Computed values

## Mg6S2Se3Te [P3m1, trigonal]
PET-OMAD-S+D3(BJ) (machine-learned potential) results
volume per atom: 25.1 Å³/atom

## In5AlN3Sb3 [Pm]
DFT-PBE results
volume per atom: 24.8 Å³/atom

## In2GaPAs2 [Cm, monoclinic]
SevenNet-l3i5 (machine-learned potential) results
volume per atom: 26.6 Å³/atom

## β-NaFeO2-type lithium thioindate
PBE+D3(BJ) results
volume per atom: 22.4 Å³/atom
lab value: volume = 22.43 Å³/atom (diffraction)

## PbFCl-type BaFCl, at 2 GPa
PBEsol+D3 results
volume per atom: 21.5 Å³/atom
lab value: BaFCl (P4/nmm) at ambient pressure: volume = 23.56 Å³/atom (diffraction)

## KBe2BO3F2 [R-3c], +1.2% uniaxial strain along [0001]
PET-OMat-S (machine-learned potential) results
volume per atom: 12.6 Å³/atom
lab value: unstrained KBe2BO3F2 (R-3c): volume = 11.75 Å³/atom (291 K, diffraction)

## TaSnS4 [Cmmm, orthorhombic]
MACE-MPA-0 (machine-learned potential) results
remark: doubtful: it relaxed to a cell whose proportions differ from the given one's by over 8%
volume per atom: 22.8 Å³/atom

## RuCoNiSi6 [P3m1, trigonal], +1% uniaxial strain along [11-20]
DFT-PBE results
volume per atom: 13.8 Å³/atom

## RhCoCuNi [Cm]
SevenNet-0 (machine-learned potential) results
volume per atom: 12.1 Å³/atom

## Fe2Co3Pt3 [P-4m2, tetragonal], -1.2% uniaxial strain along [001]
DFT-PBE results
volume per atom: 13.1 Å³/atom

## ordered Si0.5Sn0.5 [P63mc, hexagonal]
GFN1-xTB (tight binding) results
volume per atom: 27.5 Å³/atom

## niobium arsenide (NbAs) [I41md, tetragonal], -1% biaxial strain in the (110) plane
PW91 results
volume per atom: 17.4 Å³/atom
lab value: unstrained NbAs (I41md): volume = 17.39 Å³/atom (diffraction)